DFT results

| Formula | Space group | Functional | Remark | Result | lab value |
|---|---|---|---|---|---|
| La2CoReO6 | P21/c | r2SCAN | the magnetic order is undecided | maximum on-site magnetic moment 2.47 μ_B; J_s 0.00 T | - |
| CoNaNi3O5 | P2/m | r2SCAN | - | maximum on-site magnetic moment 1.59 μ_B; J_s 0.00 T; energetic preference for ferromagnetism over the lowest-lying alternative ordering -108 meV per magnetic atom | - |
| F6LuU | P21/m | r2SCAN | the magnetic order is undecided | maximum on-site magnetic moment 2.53 μ_B; J_s 0.34 T; energetic preference for ferromagnetism over the lowest-lying alternative ordering 0.0 meV per magnetic atom | - |
| CaFeO3 | R-3c | r2SCAN+U | - | maximum on-site magnetic moment 3.48 μ_B; J_s 0.87 T; spin polarization ratio at the Fermi energy (absolute value) 100 %; energetic preference for ferromagnetism over the lowest-lying alternative ordering 10.6 meV per magnetic atom | CaFeO3 (Pnma): ordered moment 3.5 μB (for Fe, the larger of two Fe moments, in a spiral model, at 15 K, by neutron diffraction, on a powder) |
| hulsite (BFe3O5) | - | r2SCAN+U | the magnetic order is undecided | maximum on-site magnetic moment 4.01 μ_B; J_s 0.00 T; energetic preference for ferromagnetism over the lowest-lying alternative ordering -50 meV per magnetic atom | BFe3O5 (low-temperature charge-ordered ludwigite, doubled c, Pnma): ordered moment 2.74 μB (for Fe, 10 K, neutron powder diffraction) |
| Cl3Ti | C2/c | r2SCAN+U+rVV10 | - | maximum on-site magnetic moment 0.85 μ_B; J_s 0.13 T; energetic preference for ferromagnetism over the lowest-lying alternative ordering 3.8 meV per magnetic atom | - |
| FeK3O4 | Pnma | r2SCAN+U | - | maximum on-site magnetic moment 2.31 μ_B; J_s 0.26 T; energetic preference for ferromagnetism over the lowest-lying alternative ordering 2 meV per magnetic atom | - |
| Fe3GaMn6 | I41md | r2SCAN | - | maximum on-site magnetic moment 3.76 μ_B; J_s 0.00 T; spin polarization ratio at the Fermi energy (absolute value) 0.0 %; energetic preference for ferromagnetism over the lowest-lying alternative ordering -132 meV per magnetic atom | - |
| OsRe2U2 | R-3m | r2SCAN | - | maximum on-site magnetic moment 1.54 μ_B; J_s 0.25 T; spin polarization ratio at the Fermi energy (absolute value) 16 % | - |
| Fr3NiO2(O2)2 | P-1 | r2SCAN+U | - | maximum on-site magnetic moment 0.81 μ_B; J_s 0.14 T; energetic preference for ferromagnetism over the lowest-lying alternative ordering 2 meV per magnetic atom | - |
| HfMnO3 | Pnma | r2SCAN+U | - | maximum on-site magnetic moment 4.19 μ_B; J_s 0.00 T; energetic preference for ferromagnetism over the lowest-lying alternative ordering -13 meV per magnetic atom | - |
| CsO4Pu | Pmmm | r2SCAN | - | maximum on-site magnetic moment 1.09 μ_B; J_s 0.00 T; spin polarization ratio at the Fermi energy (absolute value) 34 %; energetic preference for ferromagnetism over the lowest-lying alternative ordering -17 meV per magnetic atom | - |